NbO in Pm-3m by DFT-PBEsol → resistivity ρ at 300 K 14.7 μΩ-cm; vs measured: resistivity 13 μΩ cm (NaCl type, 300 K)
Ti2Ga in #139 by optB86b-vdW → DOS within ~0.2 eV of EF 0.678 states/eV per atom, mean carrier speed at the Fermi energy 3.049 10⁵ m/s
Na2TiTeO6 in #225 by DD-r2SCANH → theoretical band gap Eg 4.13 eV
BaPdLi2 in #166 by PET-MAD-S 1.6 (machine-learned potential) → formation energy per atom -0.24 eV atom⁻¹
WRu2Ir in #63 by TM → DOS within ~0.2 eV of EF 0.631 states/eV per atom
K2ZrWO6 in #225 by hybrid DFT (HSE06) → V/N 13.0 A^3/atom
Li4Sr3SnGeN6 in #8 by hybrid DFT (HSE06) → formation energy per atom -0.50 eV atom⁻¹
Hf2SnSe6 in #164 by HSE06+D3 → softest optical mode frequency at q = 0 (negative if unstable) 13.90 1/cm
Rb2ZnCdOSe2 in #8 by mBEEF → formation energy per atom -1.18 eV atom⁻¹
B2 PtAl in Pm-3m by PET-OMat-S (machine-learned potential) (remark: without LO-TO splitting) → ω_max(Γ) 209 1/cm
TaNbZnNi in #99 by PET-OMat-S (machine-learned potential) (remark: without LO-TO splitting) → ω_max(Γ) 232 1/cm
TaCrC in P3m1, +0.75% biaxial strain in the (11-20) plane by DFT (r2SCAN) → DOS within ~0.2 eV of EF 0.436 states/eV per atom, mean carrier speed at the Fermi energy 3.983 10⁵ m/s, E(ε) − E(0) 2.274 meV/atom, average in-plane stress (tensile positive) 4.059 GPa
akimotoite (magnesium metasilicate), +6.75% shear strain between [11-20] and [0001] by DFT (r2SCAN) (remark: without LO-TO splitting) → ω_max(Γ) 836 1/cm; vs measured: unstrained MgSiO3 (R-3): highest zone-centre phonon 802 cm⁻¹ (powder, 293 K, Raman spectroscopy)
Co3Cu2Ge in #65 by DFT-PBEsol → softest optical mode frequency at q = 0 (negative if unstable) 113.5 1/cm
RbNa2SbO4 in #121, +3% biaxial strain in the (001) plane, other dimensions held by r2SCAN+D3(BJ) (remark: without LO-TO splitting) → ω_max(Γ) 705 1/cm
CaLa2Mg in #123 by WC → formation energy per atom 0.01 eV atom⁻¹